Computed values

formula	space group	system	functional	result	expt.
Cr2GeO5	P-1	-	r²SCAN	volume 11 Å³/atom	-
Rb3Ba2BiI4	P63/mmc	-	r²SCAN	energy of formation -1.7 eV/atom	-
Gd2CuO4	I4/mmm	-	r²SCAN	density 8.22 g/cm³; cohesive energy 6.20 eV/atom	-
Pd3Bi	Cmcm	-	r²SCAN	volume 17 Å³/atom	-
Np2Ir3In	P6_3/mmc	temperature: 1600	PET-OMat, by classical dynamics at 300 K	linear thermal expansion at 300 K in dynamics under a universal potential 12.6 10⁻⁶/K	-
Li2RuRh3Ga2	Pn-3m	-	r²SCAN	volume 13 Å³/atom	-
NbHS2	P63/mmc	-	r2SCAN+rVV10	volume 15 Å³/atom	-
gadolinium monoarsenide	Fm-3m	-	r²SCAN	volume 26 Å³/atom	volume 25.08 Å³/atom (diffraction)
UO2Cl	C2/m	-	r2SCAN+rVV10	net moment 0.0 μB/atom	-
SiB6O11	C2	compare: mixture	PBE against the same mixture	energy in PBE above the mixture of its competing phases -14 meV per atom	-
KMoCl3	C2/c	-	r2SCAN+U	net moment 0.0 μB/atom	-
ZnTa2O6	Pbcn	-	r²SCAN	volume 11 Å³/atom	volume 11.32 Å³/atom (diffraction)